Simulation summary

| compound | symmetry | system | method | remark | result | measured |
|---|---|---|---|---|---|---|
| TaVC2 | P4/mmm, No. 123 | - | PBEsol | - | mean nearest-neighbour distance 2.148 Å; a 3.050 Å; c lattice constant 4.296 Å; mean bond length between the V site and its 6 nearest neighbours 2.154 Å | - |
| cubic lithium iodide | - | - | r2SCAN | - | mean atomic volume 26.9 A^3/atom | volume = 27.00 Å³/atom (diffraction) |
| ordered Mg0.5Zn0.5O | R-3m, No. 166 | - | PBEsol | - | electron band mass 0.28 m_e | - |
| Fe3CoB4 | Pm, No. 6 | ε_biax = -0.75% in the (001) plane | PET-OMat-S (machine-learned potential) | - | mean atomic volume 7.8 A^3/atom | - |
| BaSr2TiMoO8 | R3m, No. 160 | - | PBEsol | - | enthalpy of formation -2.86 eV atom⁻¹ | - |
| ordered Al0.75In0.25N | Pm-3m, No. 221 | at 6 GPa | PBE | doubtful | hole effective mass (harmonic mean over directions) 0.413 m_e | - |
| ordered In0.75Ga0.25Te | P3m1, No. 156 | - | PBE+D3(BJ) | - | mean atomic volume 33.8 A^3/atom | - |
| MnHgSe2 | R3m, No. 160 | - | PBE | not the ground state | theoretical density 6.131 g/cm3; mean nearest-neighbour distance 2.583 Å; a 4.314 Å; c lattice constant 20.84 Å; mean bond length between the Hg site and its 4 nearest neighbours 2.694 Å | - |
| BiSc3SeTe5 | - | sheet | PBEsol | - | a 3.917 Å; lattice parameter b 14.73 Å; mean nearest-neighbour distance 2.804 Å; out-of-plane distance between the outermost atoms 7.557 Å | - |
| InSn2 | P2, No. 3 | - | PBEsol | - | enthalpy of formation 0.00 eV atom⁻¹ | - |
| AlB2-type NbB2 | P6/mmm | at 5 GPa | SevenNet-0 (machine-learned potential) | - | mean atomic volume 9.2 A^3/atom | - |
| K2TaVO6 | Amm2, No. 38 | ε_biax = -2.25% in the (001) plane | PBEsol | - | average in-plane normal stress (+ tensile, − compressive) -7.608 GPa | - |
| HfRuTiN3 | Imm2 | on the lattice of HfZrTiN3 | PBEsol | - | calculated band gap E_g 0.00 eV | - |
| SnMgO2 | P4mm | - | optB88-vdW | - | enthalpy of formation -1.95 eV atom⁻¹ | - |
| ordered PtSe1.25Te0.75 | P3m1, No. 156 | under uniaxial strain of +3% in the [1-100] direction | r2SCAN | - | calculated band gap E_g 0.00 eV | - |
| ordered LiTa0.5Nb0.5O3 | R3, No. 146 | ε_biax = +3% in the (0001) plane | PBE | - | calculated band gap E_g 4.04 eV | - |